First-principles data

According to r2SCAN, a (11-20) slab of CoMoRu$_{4}$ (P-6m2, hexagonal) (4.0 Å thick film) has a surface energy of 2.90 J/m².
According to r2SCAN, a (11-20) slab of AuBiMg$_{2}$Pd$_{4}$ (R-3m, rhombohedral) (9.1 Å thick film) has a mean distance to the nearest neighbour of 2.699 Å, a distance between the film's outermost nuclei of 7.668 Å and a shortest distance between two atoms of 2.650 Å.
At the PBEsol level, Au$_{3}$InPd$_{3}$Sb (Pm, monoclinic) shows a volume of 17.0 Å³ per atom.
According to PET-MAD-S 1.6 (machine-learned potential), PbSe$_{6}$Sn$_{5}$ (C2/m, monoclinic) has a volume of 27.8 Å³ per atom.
According to r2SCAN+rVV10, Sn$_{5}$Te$_{7}$ (P-3m1, trigonal) has a lattice constant a of 4.310 Å and a lattice constant c of 23.68 Å.
According to HSE06, neutral H in an interstitial position in Mg$_{2}$PdSr (Cmcm, orthorhombic) (vs. pure elements, 32 atoms/cell) (remark: doubtful: it includes the strain energy of another functional's geometry) has a formation energy of -0.36 eV.
At the optB88-vdW level, MgRhZr (Pnma, orthorhombic) shows a density of states within about 0.4 eV of the Fermi level of 0.607 states/eV per atom.
According to r2SCAN+D4, the neutral H self-interstitial in beta-H$_{3}$KSi (Pnma, orthorhombic) (40 atoms per supercell) (remark: doubtful) has a calculated widest gap near the Fermi level of 0.805 eV.
According to r2SCAN, a neutral missing Sr atom in CoNbO$_{6}$Sr$_{2}$ (Fm-3m, cubic) (vs. pure elements, 40 atoms/cell) has a formation energy of 10.92 eV.
According to HSE06, Ba$_{2}$Ir$_{3}$O$_{8}$ (C2/m, monoclinic) has a calculated band gap of 0.00 eV.
According to HSE06, P substituting for N (next to 2 Hf, 3 Sc and 1 Zr) in Sc4Hf3ZrN8 (R-3m) (1 in 16) (remark: doubtful: it includes the strain energy of another functional's geometry) has a substitution energy of 3.37 eV.
According to HSE06, a (1 1 0) slab of Te$_{4}$Ti$_{3}$ (C2/m, monoclinic) (3.6 Å thick film) (remark: doubtful) has an electron affinity of 4.07 eV.
At the optPBE-vdW level, AlAu$_{2}$Zr (Fm-3m, cubic) (remark: doubtful: it includes the strain energy of another functional's geometry) shows a formation energy of -0.55 eV per atom.
At the r2SCAN level, a Ta-for-Hf substitution in a sheet of HfSe$_{6}$Sn$_{2}$ (sublattice concentration 1/4) (remark: doubtful) shows a substitution energy of 1.58 eV.
According to HSE06, a (1 0 1) slab of CHf$_{2}$N (I4$_{1}$/amd, tetragonal) (8.1 Å thick film) has a density of states within about 0.2 eV of the Fermi level of 0.151 states/eV per atom.
At the PET-OMat-S (machine-learned potential) level, Ge$_{3}$Nb$_{5}$Ti (R3, rhombohedral) shows an elastic constant C11 of 191.8 GPa, an elastic constant C12 of 111.7 GPa, an elastic constant C13 of 105.2 GPa, an elastic constant C33 of 249.3 GPa and an elastic constant C44 of 44.33 GPa.
According to MACE-MPA-0 (machine-learned potential), CdCsPrTe$_{3}$ (Cmcm, orthorhombic) has a formation energy of -1.14 eV per atom.
According to CAM-B3LYP, rhombohedral Sb2Te3 (R-3m) has a calculated widest gap near the Fermi level of 2.342 eV and a calculated gap between filled and empty levels of 2.342 eV. Experiment gives it a band gap of 0.3 eV (rhombohedral).
According to LAK, InPd$_{2}$SiSr (P4/nmm, tetragonal) has a density of states within about 0.4 eV of the Fermi level of 0.509 states/eV per atom.
At the WC level, Ba2PtAl (R3m) (remark: doubtful: it relaxed to a cell whose proportions differ from the given one's by over 8%) shows a density of states within about 0.2 eV of the Fermi level of 0.932 states/eV per atom and a mean Fermi velocity of 2.946 10⁵ m/s.
According to HSE06, Ge$_{2}$MnO$_{7}$Sr$_{2}$ (P-42$_{1}$m, tetragonal) has a calculated widest gap near the Fermi level of 3.164 eV, a calculated gap between filled and empty levels of 3.164 eV and a largest spin moment on one atom of 4.245 μB. When it is measured, the band gap is 3.5 eV (powder, diffuse reflectance) and the ordered moment is 3.99 μB (for Mn, 2.5 K, neutron powder diffraction).
At the r2SCAN level, an I-for-Se substitution (site 1 of 2) in Cu$_{3}$PS$_{2}$Se$_{2}$ (Pmn2$_{1}$, orthorhombic) (sublattice concentration 1/8) shows a substitution energy of 1.06 eV.
According to r2SCAN+SOC, Ca$_{2}$InRh$_{4}$Sb$_{3}$ (P-4m2, tetragonal) has a density of states within about 0.4 eV of the Fermi level of 0.553 states/eV per atom.
At the r2SCAN+SOC level, a neutral Nb vacancy (site 2 of 3) in Nb10Si7 (P-31m) (34-atom cell, Nb-rich) shows a formation energy of 2.42 eV.